Calculations on Cr₂CuSe₃Cl (space group P4₁) with r2SCAN yield a volume per atom of 20.1 A^3/atom. With r2SCAN, we obtain for CaSiF6 (space group R-3) (no spin) a shear modulus G of 20 GPa and a Young's modulus of 38 GPa. With PBE linear response, Monte Carlo, we obtain for RhFe₃ (space group Fm-3m) (transition: Curie) a Curie point from linear-response theory of 1086 K. With r2SCAN, we obtain for Cs₃SbS₄ (space group R3c) a magnetic moment per atom of 0.00 μB per atom. With PBE, we obtain for VAgO₃ (space group Pbcm) a volume per atom of 14.1 A^3/atom. Experiment gives VAgO3 (C2/c) a volume of 14.08 Å³/atom (diffraction). Calculations on In₂Cd₃Si₃O₁₂ (space group Ia-3d) with HSE06 yield a magnetic moment per atom of 0.00 μB per atom. With HSE06, we obtain for GeAs₄Se (space group P3m1) a theoretical band gap of 0.00 eV. Calculations on cubic UBaO₃ with r2SCAN yield a volume per atom of 17.7 A^3/atom. Calculations on TaAuTl₂Te₄ (space group I-42m) with r²SCAN+rVV10 yield a theoretical minimum direct band gap of 0.64 eV. With r2SCAN, we obtain for InAgSeS (space group I2₁2₁2₁) a volume per atom of 26.2 A^3/atom. With r²SCAN+rVV10, we obtain for OsK₂COBr₅ (space group Pnma) a volume per atom of 26.8 A^3/atom. Experimentally, OsK2COBr5 (Pna21) has a volume of 27.87 Å³/atom (diffraction). With r2SCAN, we obtain for Ba(OH)₂·H₂O (space group Pm) a magnetic moment per atom of 0.00 μB per atom. Calculations on CsTi2AsTe2 (space group P4/mmm) with r2SCAN yield a ρ of 4.93 g/cm^3, a signed distance to the hull of all other phases (positive above) of 181 meV per atom, a cohesive energy (E_coh) of 3.83 eV/atom and a DOS(EF) of 0.30 per eV per atom. Calculations on Ag₂BaO₂ (space group I4₁/amd) with HSE06 yield a theoretical minimum direct band gap of 3.09 eV and a ρ of 6.79 g/cm^3. With r²SCAN linear response, we obtain for OsCrMn₂O₆ (space group R3) (transition: Curie) a linear-response Curie–Weiss temperature ΘCW of -536 K. With r2SCAN, we obtain for K₅Cu₄O₉ (space group P1) a volume per atom of 17.4 A^3/atom.